ZrTe2, sheet by PBEsol (remark: without LO-TO splitting) -> highest zone-center phonon frequency 218 cm-1
MgScGaSnN4 (Pm, No. 6), biaxially strained by +2.4% in the (100) plane by r2SCAN -> mean electronic relative permittivity 5.908
Ga8P7Sb (Cm) by GFN1-xTB (tight binding) -> volume 23.2 Å³/atom
GeZrO4 (Pmmn) by PBE -> formation energy -2.29 eV/atom
NaAg2PS4 (I-42m, No. 121) by SevenNet-l3i5 (machine-learned potential) (remark: without LO-TO splitting) -> highest zone-center phonon frequency 494 cm-1
TaW (Cmmm, No. 65), uniaxially strained by -2.25% along [001] by PBEsol -> density of states within about 0.2 eV of the Fermi level 0.720 states/eV per atom, mean Fermi velocity 6.589 10⁵ m/s, energy relative to the unstrained cell 6.182 meV/atom, uniaxial stress, positive in tension -5.577 GPa
CsRbCl2 (P4/mmm, No. 123), biaxially strained by +1% in the (001) plane by RPBE -> theoretical band gap 5.05 eV
Ti2SnO6 (C222) by PBE (remark: without LO-TO splitting) -> highest zone-center phonon frequency 937 cm-1
KTlCl2 (P-3m1, No. 164) by PBE -> hole mass (harmonic mean over directions) 1.347 m_e, shear modulus (Hill average) 7.58 GPa, Young's modulus (Hill average) 19.92 GPa, elastic constant C11 24.48 GPa, elastic constant C12 13.55 GPa
CoPd (R-3m, No. 166) by PBE -> density 10.26 g/cm³, mean distance to the nearest neighbour 2.651 Å, lattice constant a 2.679 Å, lattice constant c 12.92 Å, mean distance from the Co site to its 12 nearest neighbours 2.665 Å
TiO2 (Fd-3m, No. 227) by r2SCAN -> bulk modulus 99 GPa; vs expt.: TiO2 (tetragonal): bulk modulus = 206 GPa (293 K, polycrystal average from single-crystal data)
InAlPSb (R3m), +1% biaxial strain in the (0001) plane by PBEsol -> energy relative to the unstrained cell 2.039 meV/atom, mean in-plane stress, positive in tension 1.202 GPa
NbCr3C4 (Pmmm, No. 47) by PBE -> formation energy -0.02 eV/atom
CdBi2 (I4122, No. 98) by PET-MAD-S 1.6 (machine-learned potential) -> volume 35.2 Å³/atom
Ni2GeSi (Pmn21, No. 31), uniaxially strained by +3% along [100] by PBE -> lattice constant a 3.495 Å, lattice constant b 5.271 Å, lattice constant c 5.666 Å, density 6.939 g/cm³, mean distance to the nearest neighbour 2.323 Å, shortest distance from Si to its first shell of neighbours 2.280 Å
WMoS3Se, freestanding sheet by GFN1-xTB (tight binding) -> theoretical band gap 1.71 eV
AlF3 (Pm-3m, No. 221), (111) plane strained biaxially by +1.5%, remaining dimensions unchanged by GW (G0W0 from PBEsol) -> theoretical band gap 12.26 eV; vs expt.: unstrained AlF3 (R-3c): band gap = 11.0 eV (approximate value)
Ge2SbAuTe5 (P3m1, No. 156), biaxially strained by +2% in the (0001) plane by PBE -> volume 28.3 Å³/atom
trirutile CoTa2O6, uniaxially strained by +0.75% along [100] by PBEsol -> net magnetic moment 0.33 μB/atom
Cs2PbSnCl6 (P4/mmm, No. 123) by HSE06@PBE -> theoretical band gap 2.13 eV
WMoCo6 (P-6m2), -1% uniaxial strain along [11-20] by vdW-DF2 -> density of states within about 0.2 eV of the Fermi level 0.718 states/eV per atom, spin polarisation near the Fermi level -12.25 %, largest spin moment on one atom 0.377 μB
Ti7V (P-6m2, No. 187), biaxially strained by +2% in the (0001) plane by PBEsol -> volume 16.6 Å³/atom
Cs2AuTlI6 (P4/mmm) by r2SCAN -> theoretical band gap 0.00 eV
antiperovskite Sc3InN (Pm-3m) by PBE -> density of states within about 0.2 eV of the Fermi level 0.492 states/eV per atom, shear modulus (Hill average) 81.86 GPa, Young's modulus (Hill average) 195.3 GPa, elastic constant C11 212.1 GPa, elastic constant C12 53.06 GPa, elastic constant C44 83.47 GPa
rutile-type MnF2 by r2SCAN -> shear modulus (Hill average) 29.16 GPa, Young's modulus (Hill average) 79.54 GPa, largest spin moment on one atom 4.604 μB, Poisson's ratio (Hill average) 0.364, longitudinal speed of sound in a polycrystal 5.872 km/s; vs expt.: shear modulus = 29.99 GPa (rutile, 293 K, Hill average of single-crystal constants, pulse ultrasonic), ordered moment = 5 μB (rutile, for Mn), Poisson's ratio = 0.349 (rutile, 293 K, Hill average of single-crystal constants, pulse ultrasonic), longitudinal speed of sound = 5.738 km/s (rutile, 298 K, isotropic Hill average from single-crystal elastic constants, resonance)
ZrO2 (Pca21, No. 29), biaxially strained by +2% in the (100) plane by PBE -> hole mass (harmonic mean over directions) 1.827 m_e, energy relative to the unstrained cell 11.53 meV/atom, mean in-plane stress, positive in tension 8.190 GPa
Bi2Te3 (R-3m, No. 166) by PBE+D4 -> volume 33.6 Å³/atom; vs expt.: volume = 33.95 Å³/atom (diffraction)
Mg3ZnO4 (Pm-3m, No. 221) by r2SCAN -> volume 9.4 Å³/atom
TaZrTi2Si4 (Pmmm) by PBEsol -> volume 15.4 Å³/atom
Ta2TiC3 (P-3m1, No. 164) by PBEsol -> lattice constant a 3.115 Å, lattice constant c 7.596 Å, density 11.60 g/cm³, mean distance to the nearest neighbour 2.193 Å, shortest distance from C to its first shell of neighbours 2.181 Å, longest distance from C to its first shell of neighbours 2.219 Å
PbO, sheet, +3% uniaxial strain in its plane, at right angles to a shortest lattice vector by r2SCAN -> electron affinity 1.83 eV
BC2N (P2221, No. 17), (010) plane strained biaxially by -2.4%, remaining dimensions unchanged by PBEsol -> lowest optical phonon at the zone centre (negative if imaginary) 698.0 cm⁻¹, mean electronic relative permittivity 5.600